r2SCAN meta-GGA run on Cs2NaInI4 (space group P2/m), +2% biaxial strain in the (001) plane finished: lowest optical phonon at the zone centre (negative if imaginary) = 14.96 cm⁻¹, mean electronic relative permittivity = 3.359, long-wavelength refractive index (mean over directions) = 1.833
r2SCAN+SOC run on Sr₂PbS₃ (space group P3̄m1) finished: mean electron mass = 0.39 m_e
r2SCAN meta-GGA run on InTe (space group Fm-3m), -1% uniaxial strain along [111] finished: computed band gap = 0.0 eV; vs experiment: unstrained InTe (tetragonal TlSe-type, I4/mcm): band gap = 0.4 eV (77 K, scanning tunnelling spectroscopy)
PBEsol+D4 run on Rb₂Li₄PSb (space group Pmm2) finished: shear modulus (Hill average) = 12.50 GPa, Young's modulus (Hill average) = 31.13 GPa, Poisson's ratio (Hill average) = 0.245, longitudinal speed of sound in a polycrystal = 3.579 km/s, transverse speed of sound in a polycrystal = 2.080 km/s
DFT (PBEsol) run on CoAu3 (space group P4/mmm) (remark: not the ground state) finished: density of states within about 0.2 eV of the Fermi level = 1.012 states/eV per atom, mean Fermi velocity = 3.168 10⁵ m/s, spin polarisation near the Fermi level = -67.75 %, shear modulus (Hill average) = 37.10 GPa, Young's modulus (Hill average) = 104.1 GPa, elastic constant C11 = 243.3 GPa
TM run on TiNiB₄ (space group Cmmm) finished: density of states within about 0.4 eV of the Fermi level = 0.306 states/eV per atom
r2SCAN+D3(BJ) run on ZnN6 (space group P21/c), +1% biaxial strain in the (001) plane (remark: without LO-TO splitting) finished: top optical phonon = 2277 cm-1
GW (G0W0 from HSE06) run on Ge2BiSbSe5 (space group Cm), +1% uniaxial strain along [100], other dimensions held finished: computed band gap = 0.4 eV
r2SCAN+D3(BJ) run on ZnO (zinc oxide) (space group I4/m) (remark: without LO-TO splitting) finished: top optical phonon = 664 cm-1; vs experiment: ZnO (P63mc): highest zone-centre phonon = 551.7 cm⁻¹ (single crystal, 10 K, inelastic neutron scattering)
GAM run on Y₂PtTe (space group R3̄m) finished: volume = 28 Å³/atom
r2SCAN meta-GGA run on MgTiO₃ (magnesium titanate) (space group Cmcm) finished: lowest optical phonon at the zone centre (negative if imaginary) = -87.79 cm⁻¹, mean electronic relative permittivity = 5.184, long-wavelength refractive index (mean over directions) = 2.277; vs experiment: MgTiO3 (geikielite (hexagonal), R-3): refractive index = 2.19 (mean index)
DFT (PBEsol) run on TiTaNb₂N₄ (space group P4mm) finished: energy of formation = -1.3 eV/atom
PET-OMAD-S (machine-learned potential) run on Au₃NbSe₃Te (space group R3m) finished: bulk modulus = 29 GPa
PET-OMat-S (machine-learned potential) run on Ga₅PAsSb₃ (space group R3m) finished: bulk modulus = 51 GPa
MS2 run on SrAlSi₂ (space group P3̄m1) (remark: doubtful: it includes the strain energy of another functional's geometry) finished: energy of formation = -0.3 eV/atom
HSE06+D3(BJ) run on Zr₃TiSe₂Te₆ (space group P2/m), +2% biaxial strain in the (001) plane, other dimensions held finished: computed band gap = 0.0 eV